crystal  symmetry  functional  remark  ΔEf [eV atom⁻¹]  measured
aluminum selenide AlSe2  P1  HSE06+D3(BJ)  doubtful: it includes the strain energy of another functional's geometry  -0.7  -
C4H10N2O4  P21/c  HSE06+D3(BJ)  -  -0.6  formation enthalpy -528.4 kJ/mol for C2H5NO2, or -0.5476 eV/atom (298.15 K, Active Thermochemical Tables evaluation)
zirconium nickel palladium antimonide Zr4NiPd3Sb4  Fmm2  rev-vdW-DF2  -  -0.5  -
Sc4CoCu3  P4/mmm  HSE  -  -0.3  -
Ir-Al compound Ir7Al  Fm-3m  RPA@r2SCAN  -  -0.3  -
hafnium titanium antimonide HfTiSb  P-62m  GGA-PBEsol  -  -0.5  -
sodium aluminum hydride Na2AlH5  P4/mmm  GGA-PBEsol  -  -0.1  -
tungsten gallium carbide W3GaC2  P63/mmc  r²SCAN  -  0.2  -
Co-Fe-Al compound CoFeAl  I4mm  GGA-PBEsol  -  -0.3  -
HfNb3C3Si  R3m  r2SCAN+SOC  doubtful: it includes the strain energy of another functional's geometry  -0.7  -
Ti6MnCo  I4/mmm  r²SCAN  -  -0.1  -
Na-Ca-Bi compound Na4CaBi2  R-3m  PET-MAD-S 1.6 (machine-learned potential)  -  -0.6  -
Co-Au-In compound CoAu3In2  Cm  HSE  doubtful: it includes the strain energy of another functional's geometry  0.0  -
Pb7SnS6Se2  C2/m  PET-OMAD-S (machine-learned potential)  -  -0.5  -
Co2PtSiO4  Fmm2  r²SCAN  -  -1.4  -
titanium iridium germanide TiIrGe  P-62m  TM  -  -0.8  -
Co3Cu5  P4/mmm  MACE-MPA-0 (machine-learned potential)  -  0.1  -
FePb2C6P6  P-3  r2SCAN+rVV10  -  1.0  -
ZrSnS2Te2  P-3m1  r2SCAN+rVV10  -  -0.9  -
Co4AgPd  P4/mmm  SCAN  doubtful: it includes the strain energy of another functional's geometry  0.1  -
VTaSiC3  P3m1  PET-MAD-S 1.6 (machine-learned potential)  -  -0.1  -
lead cadmium tin telluride PbCdSn2Te4  P2/m  GGA-PBEsol  -  -0.3  -
cobalt tin sulfide Co3Sn2S2  R-3m  GGA-PBEsol  -  -0.5  -
tin selenide Sn5Se4  I4/m  GGA-PBEsol  -  -0.2  -
barium ruthenium cobalt oxide Ba2RuCoO6  Fm-3m  GGA-PBEsol  -  -1.9  -
MgSn2Sb2  R-3m  r2SCAN+D3(BJ)  doubtful: it includes the strain energy of another functional's geometry  -0.1  -
strontium silver fluoride SrAg2F8  I422  r²SCAN  -  -2.1  -
Zr4Se2TeS5  Cm  rVV10  -  -1.5  -
titanium chromium antimonide Ti6CrSb2  Amm2  OFR2  doubtful: it includes the strain energy of another functional's geometry  -0.3  -
Pt2Ru2GeSi3  Pm  LAK  doubtful: it includes the strain energy of another functional's geometry  -0.6  -
silver fluoride Ag2F3  P4/mmm  GGA-PBEsol  -  -0.9  -
titanium vanadium silicide TiVSi  P4/nmm  DFT-LDA  -  -0.7  -